Calculated properties

A (001) thin film of SiO2 (silicon dioxide) (ca. 9 Å thick, outermost oxygen exchanged for sulfur) was studied in DFT (PBE), where its ionization energy equals 7.07 eV.
Experiment gives PtAl2 (Fm-3m) a volume of 17.20 Å³/atom (diffraction). fluorite-type PtAl2 (space group Fm-3m) was studied in DFT (PBE), where its V/N equals 17.5 Å³ per atom.
Within DFT (PBEsol), TaNbP2 (space group Pc) is found to have a cell parameter a of 4.689 Å, a cell parameter along the b axis of 4.691 Å, a unit-cell parameter c of 6.104 Å, a mass density of 8.998 g/cm^3, an avg. NN distance rNN of 2.512 Å and a conventional-cell β of 112.6 degrees.
the 2H-carborundum (10-10) surface (slab thickness 16.1 Å, H-passivated) was studied in HSE06@PBE, where its electron affinity χ equals 1.99 eV.
Within PET-MAD-S 1.6 (machine-learned potential), the TiWC (11-20) surface (space group #156) (6.0 Å thin film) is found to have an E_surf of 3.72 J/m².
Within DFT (PBE), a neutral S vacancy in zinc-blende ZnS (space group F-43m) (32-atom cell, Zn-rich) is found to have a formation energy E_f of 1.99 eV.
In experiments on Si0.5Ge0.5 (alloy, amorphous), the optical gap is 1.45 eV (film, hydrogenated a-Si,Ge:H, about 50 at.% Ge, glow discharge, Tauc plot). Within DFT-LDA, zincblende SiGe is found to have a calculated largest eigenvalue gap in the neighborhood of the Fermi level of 0.539 eV and a calculated energy of the lowest unoccupied state relative to the highest occupied state of 0.539 eV.
Ba2TiSnO6 (space group #123) was studied in SevenNet-0+D3(BJ) (machine-learned potential), where its ΔEf equals -2.79 eV per atom.